monoclinic ScTi3Co2Ni6 (Cm) by SevenNet-l3i5 (machine-learned potential) → bulk modulus 166 GPa
monoclinic La8P4S3 (C2/m) by DFT-PBEsol → density of states within about 0.4 eV of the Fermi level 0.590 states/eV per atom
rhombohedral SrBiO3 (R3) by DFT-PBEsol → elastic constant C44 39.97 GPa, Poisson's ratio (Hill average) 0.326, longitudinal speed of sound in a polycrystal 4.506 km/s, transverse speed of sound in a polycrystal 2.289 km/s, elastic Debye temperature 301.0 K
wolframite-type MgWO4, substitutional strontium impurity at the tungsten site, substitution level 1/8 by SOGGA11 (remark: doubtful: it includes the strain energy of another functional's geometry) → substitution energy 8.79 eV
tetragonal Sc2Ti2Sn2O (I4/mmm), substitutional fluorine impurity at the oxygen site, substitution level 1/5 by DFT-r2SCAN → lattice constant a 4.156 Å, lattice constant c 15.05 Å, mean distance from the doped site to its 4 nearest neighbours 2.181 Å, change in volume per atom 1.063 %
cubic CuIr3In8 (Pm-3m) by DFT-r2SCAN → density 10.16 g/cm³, mean distance to the nearest neighbour 2.743 Å, lattice constant a 6.340 Å, mean distance from Ir to its 8 nearest neighbours 2.746 Å, mean distance from Cu to its 8 nearest neighbours 2.742 Å
Ta2Au (I4/mcm) by DFT-r2SCAN → density 17.02 g/cm³, mean distance to the nearest neighbour 2.684 Å, lattice constant a 6.515 Å, lattice constant c 5.139 Å, mean distance from Ta to its 5 nearest neighbours 2.786 Å
A15 V3Ge, substitutional chromium impurity at the germanium site, substitution level 1/8 by DFT (LDA) (remark: doubtful: it includes the strain energy of another functional's geometry) → substitution energy 1.07 eV
trigonal Pb2CdSe3 (P-3m1) by PET-OMat-S (machine-learned potential) → elastic constant C44 22.36 GPa, Poisson's ratio (Hill average) 0.337, longitudinal speed of sound in a polycrystal 3.120 km/s, transverse speed of sound in a polycrystal 1.548 km/s, elastic Debye temperature 170.7 K
Cu2FeAlO4 (P-3m1), (10-10) surface, 9.8 Å film by r2SCAN+rVV10 → net moment 0.62 μB/atom
(100)-oriented orthorhombic K2S3 surface (Cmc21), 14.3 Å thick film by DFT-HSE06 → computed band gap 2.51 eV
tetragonal Mg6LaIn2 (P4/mmm), neutral lanthanum vacancy, 36-atom supercell by r2SCAN-L → density of states within about 0.4 eV of the Fermi level 0.431 states/eV per atom
orthorhombic Sr2Pb (Pnma) by PET-OMat-S (machine-learned potential) → volume 39.9 Å³/atom; vs experimental value: volume 38.47 Å³/atom (diffraction)
(001)-oriented tetragonal Cs2HgF4 surface (I4/mmm), 14.2 Å thick film by DFT-r2SCAN → ionization energy 5.24 eV
(110)-oriented tetragonal HfZr4Zn surface (P4/mmm), 8.9 Å thick film by DFT (LDA) → density of states within about 0.2 eV of the Fermi level 1.521 states/eV per atom
(11-20)-oriented rhombohedral NiCu4Al2 surface (R3m), 6.6 Å thick film by DFT-r2SCAN → density of states within about 0.2 eV of the Fermi level 0.434 states/eV per atom
tetragonal Sc6Al2CN (I4/mmm), substitutional germanium impurity at the aluminum site, substitution level 1/6 by DFT-PBEsol → substitution energy -0.87 eV
tetragonal Ti3Si2 (P4/mbm), neutral interstitial nitrogen, 30-atom supercell by r2SCAN+D3(BJ)-ATM → density of states within about 0.4 eV of the Fermi level 0.575 states/eV per atom
(10-10)-oriented hexagonal Ta2MoN3 surface (P-62m), 13.4 Å thick film by HSEsol → computed band gap 0.00 eV
NiYb, (010) film, about 10 Å thick, with Pt for the outermost Ni by DFT-PBEsol (remark: doubtful) → net moment 0.08 μB/atom
MgPSe3, 2D sheet by HSE03 → electron affinity 3.62 eV
rhombohedral ZrTi6N7 (R-3m), substitutional fluorine impurity at the nitrogen site (site 1 of 4), 4.76% F-doped by DFT-r2SCAN → density of states within about 0.4 eV of the Fermi level 0.394 states/eV per atom
trigonal Zr6AlTe2 (P31m), neutral tellurium interstitial, 27-atom supercell by r2SCAN+SOC → density of states within about 0.4 eV of the Fermi level 0.664 states/eV per atom
monoclinic Hf2ZrSn2S10 (Cm) by r2SCAN+D3(BJ) → hole mass (harmonic mean over directions) 0.836 m_e